With r2SCAN, we obtain for Al$_2$NiRh [P4/mmm] an electronic density of states near the Fermi level (within about 0.2 eV) of 0.408 states/eV per atom, an average v$_F$ of 4.697 10⁵ m/s, a G$_{Hill}$ of 90.38 GPa, a Hill-averaged Young's modulus of 234.6 GPa, an elastic constant C$_{11}$ of 274.6 GPa and an elastic constant C$_{12}$ of 146.6 GPa. Calculations on Cd2SSe [P-4m2] (-1.6% biaxial strain in the (001) plane) with HSE06@PBE yield a theoretical energy gap of 1.60 eV. Calculations on ZnBeSe$_2$ [R3m] (+0.5% (0001) biaxial strain) with PBEsol yield a theoretical E$_g$ (direct) of 2.221 eV. With PBEsol, we obtain for rocksalt SrS a lattice parameter a of 5.968 Å, a crystallographic density D$_x$ of 3.739 g/cm^3, an average distance from each atom to its closest neighbor of 2.984 Å and an average nearest-neighbor distance around Sr (CN = 6) of 2.984 Å. In the lab, it shows a = 6.024 Å (powder, X-ray diffraction) and a density of 3.7 g/cm³ (NaCl type). Calculations on NbTiCN [Pmm2] with PBEsol yield a bulk elastic modulus of 270 GPa. With PET-OMat-S+D3(BJ) (machine-learned potential), we obtain for wurtzite ZnS [P63mc] (-3% biaxial strain in the (11-20) plane, other dimensions held) a strain-induced change in total energy of 20.76 meV atom⁻¹ and an average in-plane stress (tensile positive) of -6.049 GPa. Calculations on CaMg2N2 [P-3m1] (-0.8% biaxial strain in the (0001) plane) with PBEsol yield a polycrystalline shear wave velocity of 5.115 km/s and a Debye temperature from elastic constants of 718.7 K. With LDA, we obtain for anti-CdI2-type Ag$_2$O an electronic density of states near the Fermi level (within about 0.2 eV) of 0.604 states/eV per atom and an average v$_F$ of 4.077 10⁵ m/s. With AM05, we obtain for MgZnAl4O8 [F-43m] an average electron effective mass of 0.36 m_0. Calculations on nickeline (NiAs) [P6$_3$/mmc] (-2% (0001) biaxial strain) with LDA (remark: doubtful) yield an average v$_F$ of 5.945 10⁵ m/s. With HSE06@PBE, we obtain for AlGa$_2$P$_3$ [P3m1] a theoretical energy gap of 2.25 eV. With r2SCAN, we obtain for RuIr [P4/mmm] (on the lattice of NbIr) an electronic density of states near the Fermi level (within about 0.2 eV) of 1.095 states/eV per atom and an average v$_F$ of 6.098 10⁵ m/s. Calculations on zinc-blende BeS [F-43m] (at 6 GPa) with HSE06@PBE yield a theoretical energy gap of 3.94 eV. In experiments on BeS (F-43m) at ambient pressure, the band gap is 5.5 eV. With PBEsol, we obtain for Pb$_3$Na [Pm$\bar{3}$m] a mean atomic volume of 28.5 Å³ per atom. Experimentally, it has a volume of 29.13 Å³/atom (diffraction). With PBEsol, we obtain for ordered Si$_{0.125}$Ge$_{0.875}$ [P$\bar{4}$3m] a polycrystalline longitudinal elastic wave velocity v$_l$ of 5.287 km/s, a polycrystalline shear wave velocity of 3.198 km/s and a Debye temperature from elastic constants of 373.4 K. With PET-OMAD-S (machine-learned potential), we obtain for ordered MgTe$_{0.5}$Se$_{0.5}$ [Cm] a bulk elastic modulus of 38 GPa.